Calculated properties

r²SCAN run on rhombohedral Ni2 Pd1 Sn4 [R-3m], under an applied pressure of 8 GPa finished: lowest zone-center optical phonon frequency (negative if imaginary) = 91.53 cm⁻¹
GW (G0W0@r2SCAN) run on LaYCu2O4 [P-3m1] finished: computed band gap Eg = 3.65 eV
MACE-MPA-0 (machine-learned potential) run on tetragonal Al3 Cu4 Ti1 [I4/mmm] finished: cell volume per atom = 13.6 Å³ per atom
GGA-PBEsol run on tetragonal Ga1 Mg2 Sn1 [I4/mmm] finished: bulk resistivity × MFP, directional mean = 7.485 10⁻¹⁶ Ω m², bulk resistivity × MFP, basal plane = 6.898 10⁻¹⁶ Ω m², product of resistivity and electron mean free path along the c direction = 9.023 10⁻¹⁶ Ω m², Poisson's ratio νH in the Hill approximation = 0.367, longitudinal wave velocity of the polycrystalline aggregate = 3.802 km s⁻¹, S-wave velocity of the polycrystalline material = 1.742 km s⁻¹
GGA-PBEsol run on tetragonal Hf1 Y1 Zn4 [P4/mmm] finished: lowest zone-center optical phonon frequency (negative if imaginary) = 75.72 cm⁻¹
PET-MAD-S 1.6 (machine-learned potential) run on tetragonal Al1 Ca3 Li2 [P4/mmm] finished: lowest zone-center optical phonon frequency (negative if imaginary) = 86.15 cm⁻¹
r²SCAN run on rhombohedral As2 Ca4 H1 I1 [R-3m] finished: ρ = 3.411 g/cm^3, mean distance to the closest neighbouring atom = 2.939 Å, unit-cell edge length a = 4.348 Å, c-axis lattice parameter = 39.09 Å, mean distance d_avg of the 6 nearest atoms from the As site = 2.893 Å
BEEF-vdW run on cubic Ru1 Ti3 [Fm-3m] finished: computed band gap Eg = 0.00 eV
HSE run on MnFeB2 [Imm2] (remark: doubtful: a missing or small moment may come from starting with too little spin, or none) finished: electronic DOS in a window of about ±0.2 eV centered on the Fermi energy = 0.170 states/eV per atom, average vF = 5.056 10⁵ m/s
r²SCAN run on trigonal Cs1 In1 Te1 [P3m1] finished: cell volume per atom = 45.0 Å³ per atom
optB88-vdW run on In3Al3P2Sb4 [P3m1], at 1.5 GPa finished: cell volume per atom = 28.9 Å³ per atom
r²SCAN run on trigonal C4 Nb2 Ta1 V1 [P3m1] finished: E_f = -0.26 eV/atom
r²SCAN run on orthorhombic ordered Cs0.5Rb0.5S [Pmc2_1] finished: cell volume per atom = 33.0 Å³ per atom
GGA-PBEsol run on tetragonal ordered LiBeP0.5As0.5 [P4mm] finished: c13 = 22.91 GPa, c33 = 107.9 GPa, c44 = 39.21 GPa, Poisson's ratio νH in the Hill approximation = 0.225, longitudinal wave velocity of the polycrystalline aggregate = 6.356 km s⁻¹, S-wave velocity of the polycrystalline material = 3.786 km s⁻¹
r2SCAN+rVV10 run on Sn2SiGe3 [P3m1] finished: E_f = 0.09 eV/atom
r2SCAN+rVV10 run on monoclinic Ge2 I6 Mn1 [C2/m], keeping the MgGe2I6 lattice finished: lowest zone-center optical phonon frequency (negative if imaginary) = 37.89 cm⁻¹
HSE run on cubic Ba2 O6 Sb1 Sc1 [Fm-3m] finished: computed band gap Eg = 5.35 eV; vs experiment: band gap 4.2 eV (powder, diffuse reflectance)
r²SCAN run on ScKTe2 [P-3m1], on the lattice of ScAgTe2 finished: mean distance to the closest neighbouring atom = 2.919 Å, mean distance d_avg of the 6 nearest atoms from the K site = 3.127 Å
r²SCAN run on cubic ordered Cd0.25Hg0.75S [P-43m] finished: lowest zone-center optical phonon frequency (negative if imaginary) = 17.83 cm⁻¹
LDA run on TiZnGa [P-6m2] finished: computed band gap Eg = 0.00 eV
SG4 run on monoclinic ordered Sc0.5In0.25Al0.25N [P2/m] finished: me* = 0.48 m0
mBEEF run on monoclinic Ag1 In1 O8 Se2 [C2/m] finished: computed Eg (direct) = 1.646 eV
GGA-PBEsol run on monoclinic Cd1 Ir1 Sr2 [Cm], biaxially strained by +2.25% in the (001) plane finished: lowest zone-center optical phonon frequency (negative if imaginary) = 78.41 cm⁻¹
GGA-PBEsol run on PdCuAl2 [P4/mmm] (remark: without LO-TO splitting) finished: highest optical phonon frequency at Γ = 316 cm⁻¹